Computed values

Calculations on a 2D slab of hafnium trisulfide (HfS$_{3}$) (#11) (layer count 2) with PBE+D3(BJ) yield a theoretical energy band gap of 1.03 eV. Experiment gives bulk HfS3 (monoclinic P2_1/m, P21/m) a band gap of 2.45 eV (single crystal, UV-VIS absorption).